Task: estimate the r2SCAN result for a 4H-SiC(10-10) slab (10.7-Å-thick slab passivated with hydrogen).
Answer: calculated bandgap energy 2.96 eV
In the lab, bulk SiC (4H, P63mc) shows a band gap of 3.26 eV (indirect).

Q: What does mBJ give for In4AsPO10 in P1?
A: The calculated bandgap energy is 3.00 eV.

Q: What does AM05 give for a hexagonal ZnTe(11-20) slab in P63mc (12.8 Å thin film)?
A: The calculated bandgap energy is 2.00 eV.
When ZnTe (P63mc) is measured, the optical gap is 3.13 eV (nanostructure, 1.5 nm, (11-20) face, UV-Vis absorption).

Task: estimate the HSE06@PBE result for a SnGe2SeTe2(11-20) slab in P3m1 (4.2 Å thin film).
Answer: calculated bandgap energy 1.35 eV